| compound | space group | theory | volume [Å^3/atom] | measured |
|---|---|---|---|---|
| tri-alpha-PbO2-type zinc tantalate | - | DFT-HSE06 | 11.4 | volume 11.32 Å³/atom (diffraction) |
| beta-HfMo2O8 | C2/c | DFT-r2SCAN | 12.9 | - |
| CuGa<sub>5</sub>O<sub>8</sub> | F-43m | r2SCAN+U | 10.3 | - |
| Zr<sub>5</sub>GeSb<sub>3</sub> | P6<sub>3</sub>/mcm | DFT-r2SCAN | 21.2 | - |
| KCo<sub>2</sub>N<sub>2</sub> | I4/mcm | r2SCAN+rVV10 | 16.4 | - |
| LaRhCu | Pnma | DFT-r2SCAN | 19.5 | - |
| holmium iron germanide HoFe2Ge2 | No. 139 | DFT-r2SCAN | 16.5 | - |
| AlGe | P6<sub>3</sub>/mmc | DFT-r2SCAN | 22.7 | - |
| Hf<sub>2</sub>Pd<sub>3</sub>Zn | P-3m1 | DFT-r2SCAN | 16.9 | - |
| GeSb<sub>3</sub>Te<sub>6</sub> | P2<sub>1</sub>/m | r2SCAN+rVV10 | 32.9 | - |
| Ba<sub>2</sub>PrOsO<sub>6</sub> | C2/m | DFT-r2SCAN | 15.7 | - |
| ZrAsTe | Immm | DFT-r2SCAN | 24.1 | - |
| Sr(SH)I | P6<sub>3</sub>mc | HSE06+D3 | 28.2 | - |
| BaRh<sub>2</sub>Ga<sub>2</sub> | I4/mmm | DFT-r2SCAN | 20.7 | - |
| pseudowollastonite-type barium germanate | - | DFT-r2SCAN | 18.3 | - |
| calcite-type InBO3 | R-3c | DFT-HSE06 | 10.5 | volume 10.36 Å³/atom (296 K, diffraction) |
| LiLuW<sub>2</sub>O<sub>8</sub> | P2/c | r2SCAN+rVV10 | 11.8 | - |
| AlZr<sub>3</sub>N<sub>2</sub> | P6<sub>3</sub>/mmc | DFT-r2SCAN | 14.9 | - |
| Sc<sub>2</sub>RhIn | Fm-3m | DFT-r2SCAN | 19.4 | - |
| Ca<sub>2</sub>Pd<sub>3</sub> | Immm | DFT-r2SCAN | 20.9 | - |
| Heusler Fe<sub>2</sub>CrAl | - | DFT-r2SCAN | 12.1 | - |
| Sr<sub>3</sub>AlAs<sub>3</sub> | Cmce | DFT-r2SCAN | 28.8 | volume 28.48 Å³/atom (200 K, diffraction) |
| tetragonal strontium tungstate | - | r2SCANh | 14.6 | - |
| half-Heusler NbRuSb | F-43m | r2SCAN+rVV10 | 19.3 | - |